DFT results

| crystal | space group | system | theory | remark | result | experiment |
|---|---|---|---|---|---|---|
| NaIn2GaF6 | Fm-3m | Pb substituting for Ga, 1 in 4 | PBEsol | - | substitution energy 2.58 eV | - |
| Mo2Zn | #164 | (10-10) face, 11.5 Å film | HSE06 | doubtful: it includes the strain energy of another functional's geometry | surface energy 3.36 J/m2 | - |
| Co2Ni2Cu | #164 | (10-10) face, 8.5 Å film | LDA | - | work function 4.42 eV | - |
| orthorhombic PbCl2 | - | - | PET-OMAD-S (machine-learned potential) | - | formation energy -1.17 eV/atom | formation enthalpy -359.6 kJ/mol (PbCl2 structure) |
| Hf3VC2As2 | #156 | neutral H interstitial, 32-atom cell | HSE03 | - | density of states within about 0.4 eV of the Fermi level 0.326 states/eV per atom | - |
| WC-type MoN | - | - | HISS | - | density of states within about 0.4 eV of the Fermi level 0.430 states/eV per atom | - |
| PdGa4Al | #140 | - | rVV10 | - | elastic constant C33 159.6 GPa; elastic constant C44 31.53 GPa; Poisson's ratio (Hill average) 0.277 | - |
| Ti8Nb8Mo15Pb | #71 | - | HSE06 | - | density of states within about 0.4 eV of the Fermi level 0.869 states/eV per atom | - |
| CrAl2 | - | (001) thin film, about 12 Å thick, with Ga for the outermost Al | r2SCAN | doubtful | work function 4.55 eV | - |
| ordered Mg0.5Cd1.5Cu3Si | #156 | - | HSE06 | doubtful: it includes the strain energy of another functional's geometry | energy of mixing from Mg2Cu3Si and Cd2Cu3Si in the P63/mmc structure -5.374 meV/atom | - |
| Ta7Mo | C2/m | Hf substituting for Ta (next to 8 Ta), 1 in 28 | LDA | - | density of states within about 0.4 eV of the Fermi level 1.196 states/eV per atom | - |
| 211 MAX phase Ti2AlC | - | substitutional Ru on the Al site, 1 in 8 | BEEF-vdW | doubtful: it includes the strain energy of another functional's geometry | substitution energy 1.31 eV | - |
| Cs2KI3 | - | (11-20) thin film, about 10 Å thick ({110} on the underlying cubic axes), with Na for the outermost Cs | PBEsol | - | ionization energy 5.44 eV | - |
| wurtz-stannite Cu2HgSiS4 | - | substitutional C on the S site (site 1 of 3), 1 in 16 | HSE06 | - | substitution energy 4.43 eV | - |
| Sc3Au2Al4 | #12 | - | PBEsol | - | density of states within about 0.4 eV of the Fermi level 0.613 states/eV per atom | - |
| Lu5Sn3 | #193 | substitutional Ti on the Lu site (8-fold site), 10% Ti | vdW-DF-cx | doubtful | net spin moment of the cell 0.968 μB; largest spin moment on one atom 0.801 μB | - |
| ordered Sr2PtCd3Al3.5Ga0.5 | #121 | - | PET-MAD-S 1.6 (machine-learned potential) | - | bulk modulus 58 GPa | - |
| Cr3Al4 | #139 | (100) face, 6.0 Å film | AM05 | doubtful: the cells may be in different spin or electronic states, so their differences needn't come from the stated change | density of states within about 0.2 eV of the Fermi level 0.570 states/eV per atom; spin polarisation near the Fermi level -4.13 % | - |
| SiO2 | #182 | substitutional Na on the Si site, 1 in 12 | HSE06 | doubtful: the cell's symmetry or starting geometry may have kept it from a lower structure | theoretical widest gap near the Fermi level 4.646 eV; theoretical gap between filled and empty levels 0.140 eV | undoped SiO2 (phase not stated): band gap 9.0 eV (300 K) |
| ordered Sc0.2Al0.8N | #8 | neutral H interstitial, 50-atom cell, from the pure elements | LDA | doubtful: it includes the strain energy of another functional's geometry | formation energy 1.65 eV | - |
| BeZnTe2 | #26 | neutral Zn-on-Te antisite (site 1 of 2), 32-atom cell | HSE06 | - | mean outward shift of the defect site's first shell of neighbours 0.088 Å; largest shift of a host atom 0.377 Å | - |
| Sc2Rh4Cu2B | #139 | - | HSE06 | - | density of states within about 0.4 eV of the Fermi level 0.197 states/eV per atom | - |
| monoclinic double perovskite Sr2CaMoO6 | - | - | AM05 | - | theoretical widest gap near the Fermi level 2.358 eV; theoretical gap between filled and empty levels 2.358 eV | optical gap 2.7 eV (at room temperature, from the onset of optical absorption) |
| TiCoNi2Si2 | #11 | (001) face, 13.9 Å film | HSE06 | - | theoretical band gap 0.00 eV | - |
| ordered Cd0.75Zn0.25Te | #121 | substitutional Hg on the Cd site (site 1 of 2), 1 in 12 | r2SCAN | - | lattice constant a 6.451 Å; lattice constant c 12.86 Å; mean distance from the doped site to its 4 nearest neighbours 2.856 Å; change in volume per atom 0.056 % | - |
| LiMgH3 | #148 | substitutional Co on the Li site, 1 in 8 | MGGAC | - | net spin moment of the cell 2.002 μB; largest spin moment on one atom 1.787 μB | - |
| AgAl6 | #166 | (11-20) face, 7.2 Å film | r²SCAN+D3(BJ)-ATM | - | density of states within about 0.2 eV of the Fermi level 0.361 states/eV per atom | - |
| FeAg2CuO4 | P2/m | - | HSE06 | doubtful | theoretical widest gap near the Fermi level 0.935 eV; theoretical gap between filled and empty levels 0.935 eV; largest spin moment on one atom 1.998 μB | - |
| Rh4Al | I4/m | (110) surface, 12.6 Å film | PBEsol | - | work function 4.86 eV | - |
| Zr5S2 | #15 | (001) face, 12.7 Å film | HSE06 | - | work function 3.49 eV | - |
| TiNiCu2 | - | (010) thin film, about 8 Å thick (on the ordered crystal's own axes), with Co for the outermost Cu | PBEsol | - | work function 4.45 eV | - |
| CaMg5Cu2 | #71 | - | r²SCAN+rVV10 | - | formation energy -0.03 eV/atom | - |